crystal & symmetry & system & theory & volume [Å³/atom] & measured \\
\hline
ordered Hf0.25Zr0.75N & #47 & - & PBEsol & 11.7 & - \\
TiMoC & R-3m & - & SG4 & 12.4 & - \\
Ti-Nb-Mo compound Ti4Nb7Mo & #139 & - & HSE06 & 17.3 & - \\
CdZn5S4Se2 & P3m1 & - & Stillinger-Weber (force field) & 21.6 & - \\
rubidium lithium cadmium oxide (RbLiCdO2) & #12 & +3% biaxial strain in the (001) plane & MACE-MPA-0 (machine-learned potential) & 17.8 & - \\
gold chromium sulfide (AuCrS2) & #166 & +1% biaxial strain in the (10-10) plane & r²SCAN50 & 19.6 & unstrained AuCrS2 (R3m): volume 18.78 Å³/atom (diffraction) \\
ordered Ca3In0.5Ga0.5O & #225 & - & PBEsol & 21.8 & - \\
rubidium calcium tantalum oxide (RbCa2TaO5) & #71 & - & CAM-B3LYP & 14.7 & - \\
sodium potassium mercury telluride (NaKHgTe) & #216 & - & r2SCAN & 31.7 & - \\
zinc-blende magnesium sulphide & - & - & LDA & 21.8 & MgS (Fm-3m): volume 17.61 Å³/atom (diffraction) \\
yttrium sesquisulfide (Y2S3) & #15 & - & PBEsol & 24.9 & Y2S3 (P21/m): volume 23.57 Å³/atom (293 K, diffraction) \\
titanium osmium silicide (TiOs2Si) & #225 & - & rSCAN & 13.6 & - \\
Ga5AlP4Sb2 & #25 & - & LDA & 22.2 & - \\
ordered Ba0.75Ca0.25Te & #65 & - & PBEsol & 39.4 & - \\
copper gallium tungsten oxide (CuGaW2O6) & #146 & - & PBEsol & 10.4 & - \\
Ti8Fe2ZnCd & I4/mmm & - & r2SCAN & 15.6 & - \\